Crystal; Symmetry; Case; observed; Functional; Remark; Result
alpha-titanium; P63/mmc; (0001) in-plane biaxial strain of +1.5%, no out-of-plane cell relaxation; -; MEAM (force field); -; min. optical phonon freq. at Γ (imag. as negative) 169.9 cm^-1
WVSe4; P21/c; spins alternating (001) planes; -; DFT (PBEsol); -; "volumetric mass density 8.131 g cm⁻³; mean NN distance 2.464 Å"
ScOCl; P4/nmm; -; -; DFT (PBEsol); -; "min. optical phonon freq. at Γ (imag. as negative) 53.05 cm^-1; average ε∞ 4.264; direction-averaged n(0) 2.065; extraordinary minus ordinary refractive index -0.298"
SbMnSe3; C2/m; -; -; r2SCAN meta-GGA; doubtful: it includes the strain energy of another functional's geometry; heat of formation -0.4 eV/atom
CdGeSe2; P-6m2; -; -; r2SCAN+rVV10; -; V/N 31 Å3/atom
KMnHf2F11; P-1; -; -; PBE+U; -; heat of formation -3.8 eV/atom
Pb2GaVO6; Pmm2; -; -; SevenNet-l3i5 (machine-learned potential); -; min. optical phonon freq. at Γ (imag. as negative) -96.16 cm^-1
clinopyroxene MgGeO3; C2/c; -; volume 10.88 Å³/atom (293 K, diffraction); MACE-MPA-0 (machine-learned potential); -; V/N 11 Å3/atom